DFT results

We ran DFT-PBEsol on YBa2Cu3O7 in Pmmm (+3% uniaxial strain along [100], other dimensions held) (remark: doubtful) and found that its density of electronic states g(E) within roughly 0.4 eV on either side of the Fermi level is 0.420 states/eV per atom and its strain-induced change in total energy is 6.927 meV atom⁻¹.
We ran MS2 on Al3V2As3 in R32 (spins ferromagnetic) and found that its net magnetization is 0.4 μ_B/atom.
We ran DFT-PBEsol on SnZrSi2O8 in I-4m2 (on the lattice of SnGeSi2O8) (remark: without LO-TO splitting) and found that its maximum zone-center phonon frequency (no LO-TO splitting) is 1107 cm^-1.
When Ba2PCl in R-3m (+1.5% biaxial strain in the (10-10) plane) is calculated with DFT-PBEsol, the volume is 35 Å3/atom. Experiment gives unstrained Ba2PCl (R-3m) a volume of 35.15 Å³/atom (diffraction).
When ThCr2Si2-type BaRu2As2 (-1.5% biaxial strain in the (001) plane) is calculated with PET-MAD-S 1.6 (machine-learned potential), the strain-induced change in total energy is 5.006 meV atom⁻¹ and the average in-plane stress (tensile positive) is -2.508 GPa.
When wurtzite gallium(III) phosphide (-1% biaxial strain in the (10-10) plane) is calculated with HSE06@PBE, the calculated band gap Eg is 2.0 eV. In experiments on GaP (P63mc), the band gap is 2.19 eV (nanostructure, film, 10 K, photoluminescence excitation).
When strontium manganese trioxide (SrMnO3) in Pm-3m (on the lattice of SrVO3) is calculated with DFT-PBEsol, the net magnetization is 0.6 μ_B/atom.
When HfTa2Nb3C6 in Cm (-3% biaxial strain in the (100) plane) is calculated with PET-MAD-S 1.6 (machine-learned potential), the strain-induced change in total energy is 27.20 meV atom⁻¹ and the average in-plane stress (tensile positive) is -13.40 GPa.
When TiZr3SSe7 in P3m1 is calculated with PBE+D3(BJ), the mass per unit volume is 5.455 g/cm^3, the mean NN distance is 2.629 Å, the length of lattice vector a is 3.666 Å, the c-axis lattice parameter is 23.71 Å and the avg. NN distance at the Ti site (6 neighbors) is 2.580 Å.
We ran Stillinger-Weber (force field) on Cd3Zn5S5Se3 in Cm (remark: without LO-TO splitting) and found that its maximum zone-center phonon frequency (no LO-TO splitting) is 440 cm^-1.
We ran rev-vdW-DF2 on ordered W0.25Mo0.75Te2 in Pmm2 (-2% uniaxial strain along [001]) and found that its strain-induced change in total energy is 3.994 meV atom⁻¹ and its axial stress under uniaxial loading (tensile positive) is -2.504 GPa.
We ran DFT-PBE on Ni3ZnN in Pm-3m (on the lattice of Mn3ZnN) and found that its wavenumber of the lowest-lying optical phonon at the Brillouin zone centre (negative if imaginary) is 140.7 cm^-1.
We ran MACE-MPA-0 (machine-learned potential) on RuCoRh in P3m1 and found that its wavenumber of the lowest-lying optical phonon at the Brillouin zone centre (negative if imaginary) is 103.1 cm^-1.
When platinum monobismuthide (PtBi) in P6_3/mmc (on the lattice of PtSn) is calculated with DFT-r2SCAN, the calculated band gap Eg is 0.0 eV. When unstrained PtBi (B8_1, P63/mmc) is measured, the band gap is 0 eV (a metal, no gap).
We ran HSE06@PBE on CsRbCd2F6 in Fm-3m (+2% uniaxial strain along [111], other dimensions held) and found that its calculated min. direct gap is 5.062 eV.
We ran DFT-r2SCAN on Ti2V2Si3Ge in Pm (-2.4% uniaxial strain along [100]) and found that its maximum first-shell bond length around titanium is 2.782 Å and its average lateral strain is 0.643 %.